{"compound": "CoNi3Si8", "space_group": "Cmmm", "system": "neutral Ni vacancy (site 1 of 2), 24-atom cell, from the pure elements", "method": "PET-OMat-S (machine-learned potential)", "formation enthalpy [eV]": 2.7}
{"compound": "Hg4Te3S", "space_group": "P-43m", "method": "GGA-PBEsol", "v_t (polycrystal) [km/s]": 1.206, "Debye temperature derived from elastic moduli [K]": 127.5}
{"compound": "TaTiHf4Nb2Si8", "space_group": "Cmmm", "method": "GGA-PBEsol", "E_f [eV atom⁻¹]": -0.5}
{"compound": "MgCdGe2As4", "space_group": "I-4", "method": "GGA-PBE", "cell volume per atom [Å^3/atom]": 26}
{"compound": "ilmenite-type NaNbO3", "space_group": "R-3", "method": "GGA-PBE", "elastic tensor component C44 [GPa]": 24.95, "Poisson's ratio (Hill)": 0.288, "aggregate compressional wave velocity V_P [km/s]": 5.572, "v_t (polycrystal) [km/s]": 3.039, "Debye temperature derived from elastic moduli [K]": 426.1}
{"compound": "Sc5InN6", "space_group": "C2/m", "method": "MACE-MPA-0+D3(BJ) (machine-learned potential)", "cell volume per atom [Å^3/atom]": 11}
{"compound": "Au4Ag", "space_group": "C2/m", "system": "(001) face, 18.4 Å film", "method": "PBE+D3", "remark": "doubtful: it includes the strain energy of another functional's geometry", "specific surface energy [J m-2]": 1.6}
{"compound": "rock-salt ScN", "space_group": "Fm-3m", "method": "r²SCAN", "Voigt–Reuss–Hill shear modulus [GPa]": 169.4, "Young's modulus (Voigt–Reuss–Hill average) [GPa]": 402.2, "elastic tensor component C11 [GPa]": 419.8, "elastic tensor component C12 [GPa]": 111.3, "elastic tensor component C44 [GPa]": 180.3, "Poisson's ratio (Hill)": 0.187}
{"compound": "paraguanajuatite (Bi2Se3)", "system": "2D sheet, 2 layers", "method": "rev-vdW-DF2", "theoretical E_g (direct) [eV]": 0.538, "observed": "Bi2Se3 (tetradymite-type, 6 quintuple layers, R-3m): optical gap = 0.5 eV (few layers, film, 6 layers, optical absorption)"}
{"compound": "Mg3CdZn4O8", "space_group": "P3m1", "method": "GGA-PBEsol", "ρ_calc [g cm⁻³]": 4.833, "mean NN distance [Å]": 1.981, "lattice parameter along the a axis [Å]": 6.610, "c [Å]": 5.220, "average bond length from Cd to its 4 closest atoms [Å]": 2.169, "average bond length from Mg to its 4 closest atoms [Å]": 1.967}
{"compound": "tetrataenite (FeNi)", "system": "(110) face, 5.2 Å film", "method": "GGA-PBEsol", "magnetic moment per atom [Bohr magnetons per atom]": 1.7}
{"compound": "theta-Al2O3", "space_group": "C2/m", "system": "(100) surface, 5.8 Å film", "method": "GGA-PBE", "electron affinity (EA) [eV]": 2.8, "observed": "Al2O3 (amorphous): electron affinity = 3 eV"}
{"compound": "SnPbSe2", "system": "2D sheet", "method": "GGA-PBE", "lattice parameter along the a axis [Å]": 4.342, "lattice parameter b [Å]": 4.413, "mean NN distance [Å]": 2.772, "distance between the outermost atomic planes [Å]": 2.797, "average bond length from Pb to its 3 closest atoms [Å]": 2.954}
{"compound": "Ta2TiC3", "space_group": "P-3m1", "system": "(10-10) face, 5.4 Å film", "method": "GGA-PBEsol", "density of states N(E) averaged over approximately E_F ± 0.2 eV [states/eV per atom]": 0.626}
{"compound": "TiSi3C4", "space_group": "P3m1", "system": "(11-20) surface, 7.8 Å film", "method": "GGA-PBEsol", "specific surface energy [J m-2]": 2.4}
{"compound": "Cu3TeS3Cl", "space_group": "R3m", "system": "substitutional O impurity at the Cl site, under +0.8% of biaxial strain in the (0001) plane, 1 in 4", "method": "GGA-PBE", "lattice parameter along the a axis [Å]": 7.497, "c [Å]": 10.02, "average nearest-neighbor distance at the 3-coordinate dopant site [Å]": 1.983, "volumetric strain based on volume per atom [%]": -2.355}
{"compound": "Li2TaNbO6", "space_group": "R3", "system": "neutral Nb antisite on the Ta site, 40-atom cell", "method": "HSE06@PBE", "theoretical widest gap in the density of states around E_F [eV]": 5.968, "theoretical HOMO-LUMO energy gap ΔE_HL [eV]": 5.968}
{"compound": "TiGeSi", "space_group": "C2/c", "system": "neutral Ti vacancy, 36-atom cell, from the pure elements", "method": "PET-OMAD-S (machine-learned potential)", "formation enthalpy [eV]": 3.5}
{"compound": "TaNb3AsP3", "space_group": "Pmm2", "method": "r²SCAN", "remark": "doubtful: the average over energy may be far from the value at the Fermi level itself, and can even change the other way", "density of states N(E) averaged over approximately E_F ± 0.4 eV [states/eV per atom]": 0.220}
{"compound": "HfTaS2Se2", "space_group": "P2/m", "method": "DFT-LDA", "density of states N(E) averaged over approximately E_F ± 0.2 eV [states/eV per atom]": 0.347}
{"compound": "HfTiC2", "space_group": "P4/mmm", "system": "(110) surface, 11.2 Å film", "method": "GGA-PBE", "remark": "doubtful: it includes the strain energy of another functional's geometry", "specific surface energy [J m-2]": 1.6}
{"compound": "CsGeI3", "space_group": "R3m", "method": "GGA-PBEsol", "effective mass of electrons [m0]": 0.19}
{"compound": "Pb2SnI6", "space_group": "P-3m1", "system": "neutral Cu at an interstitial site, 36-atom cell", "method": "PBE+D3(BJ)", "maximum host-atom displacement [Å]": 0.151}
{"compound": "Ge2Sc2SeTe4", "space_group": "Cm", "system": "substitutional Zn impurity at the Sc site (next to 2 Se and 4 Te), 1 in 8", "method": "r²SCAN", "lattice parameter along the a axis [Å]": 13.34, "lattice parameter b [Å]": 5.821, "c [Å]": 9.319, "average nearest-neighbor distance at the 6-coordinate dopant site [Å]": 2.965, "volumetric strain based on volume per atom [%]": 0.318}
{"compound": "Sr3ZrTiRuO9", "space_group": "P3m1", "method": "GGA-PBE", "density of states N(E) averaged over approximately E_F ± 0.4 eV [states/eV per atom]": 0.198, "spin polarization ratio near the Fermi energy [%]": -63.92, "largest on-site spin moment [μB]": 1.385}
{"compound": "B4N2PAs", "space_group": "P3m1", "method": "SevenNet-0 (machine-learned potential)", "remark": "doubtful: it relaxed to a cell whose proportions differ from the given one's by over 8%", "lowest optical phonon frequency at Γ (imaginary shown as negative) [cm^-1]": 113.5}
{"compound": "Ni4Bi3AsP4", "space_group": "P1", "method": "r²SCAN", "remark": "doubtful: it includes the strain energy of another functional's geometry", "E_f [eV atom⁻¹]": -0.1}
{"compound": "Ba2FeNbO6", "space_group": "P4/mmm", "system": "neutral Ba vacancy, 30-atom cell, from the pure elements", "method": "r²SCAN", "remark": "not the ground state; doubtful: it includes the strain energy of another functional's geometry", "formation enthalpy [eV]": 7.0}
{"compound": "As4Se5S", "system": "2D sheet", "method": "r²SCAN", "E_vac − E_VBM [eV]": 5.8}
{"compound": "Rh3Si2", "space_group": "P-3m1", "system": "(0001) face, 10.1 Å film", "method": "GGA-PBEsol", "mean NN distance [Å]": 2.388, "film thickness measured between the outermost atomic centers [Å]": 8.070, "minimum distance between any two atoms [Å]": 2.346}
{"compound": "MgZn2O3", "space_group": "Cm", "method": "r²SCAN", "average bond length from Zn to its 4 closest atoms [Å]": 1.980}
{"compound": "HgCdSTe", "space_group": "P3m1", "system": "(11-20) face, 6.5 Å film", "method": "WC", "E_vac − E_VBM [eV]": 5.4}